{"compound": "Be4GeSi2BC3N", "space_group": "R3m", "method": "HSE06 with spin-orbit coupling", "computed band gap [eV]": 0.78}
{"compound": "Rh4CsGe3", "space_group": "P4/mmm", "method": "r2SCAN+rVV10", "computed band gap [eV]": 0.00}
{"compound": "BiScO4", "space_group": "P2/c", "method": "hybrid DFT (HSE06)", "computed band gap [eV]": 2.79}
{"compound": "Mg2AsN3", "space_group": "Cmc21", "method": "hybrid DFT (HSE06)", "computed band gap [eV]": 4.16}
{"compound": "Ba10K2Si4O19", "space_group": "P4/m", "method": "DFT (r2SCAN)", "computed band gap [eV]": 2.20}
{"compound": "ZnWN2", "space_group": "P63/mmc", "method": "hybrid DFT (HSE06)", "computed band gap [eV]": 0.00}
{"compound": "Cs3BAs2", "space_group": "C2/c", "method": "hybrid DFT (HSE06)", "computed band gap [eV]": 2.29, "expt.": "Cs3BAs2 (monoclinic): band gap = 1.8 eV (single crystal)"}
{"compound": "LiZn2BO4", "space_group": "Pc", "method": "DFT (r2SCAN)", "computed band gap [eV]": 3.41}
{"compound": "NaYGaSbO6", "space_group": "Pc", "method": "r2SCAN+rVV10", "computed band gap [eV]": 3.35}
{"compound": "Zn2Au2Ag", "space_group": "C2/m", "method": "DFT (r2SCAN)", "computed band gap [eV]": 0.00}
{"compound": "Zn8Ta7O27NS", "space_group": "Pm", "method": "r2SCANh", "computed band gap [eV]": 4.51}
{"compound": "chalcopyrite silver aluminum selenide", "method": "hybrid DFT (HSE06)", "computed band gap [eV]": 2.31, "expt.": "band gap = 2.55 eV"}